Al3PN2 [Cmc21]; hybrid DFT (HSE06); calculated bandgap: 3.48 eV
BiBaNa [P-62m], (10-10) surface, film 22.3 angstroms in thickness; HSE06@PBE; calculated bandgap: 0.80 eV
ordered Sn$_{0.2}$Si$_{0.3}$Ge$_{0.5}$ [C2]; HSE03; calculated bandgap: 0.86 eV
Y$_2$Mg$_8$CaBa [P3m1]; revPBE; calculated bandgap: 0.00 eV
3R-WS$_2$, sheet, 2 layers thick; HSE06@PBE; calculated bandgap: 1.89 eV [measured: WS2 (3-layer polytype, R3m): optical gap 1.7 eV (nanostructure, 2 layers, photoluminescence)]
SnZrS$_4$ [P2/m]; LAK; calculated bandgap: 0.55 eV
Al5InP3As3 [Cm], (010) surface, 17.9 Å film; HSE06@PBE; calculated bandgap: 1.58 eV
α-HGaO2 [Pnma], (010) surface, 6.0 Å film; HSE06@PBE; calculated bandgap: 4.74 eV [measured: HGaO2 (Pnma): band gap 4.9 eV (nanostructure, UV-vis absorption)]
SnCuAg$_2$ [P2$_1$/m], (100) surface, film 4.9 angstroms in thickness; DFT (PBEsol); calculated bandgap: 0.00 eV
ReAgO$_4$ [I4$_1$/a], (001) surface, film 8.5 angstroms in thickness; HSE06@PBE; calculated bandgap: 3.72 eV
Ga4TeS3, sheet; HSE06@PBE; calculated bandgap: 2.12 eV
FeCl$_2$ [R-3m]; DFT (PBE); calculated bandgap: 0.00 eV
GeTiO$_3$ [R-3]; LDA+U; calculated bandgap: 1.37 eV
Cu$_2$Ni [C2/m], (100) surface, film 15.2 angstroms in thickness; DFT (PBE); calculated bandgap: 0.00 eV
CdCaAsI [Pmm2]; PBE+D3(BJ); calculated bandgap: 1.10 eV
Bi$_3$V$_6$Sb [R3m]; DFT-LDA; calculated bandgap: 0.00 eV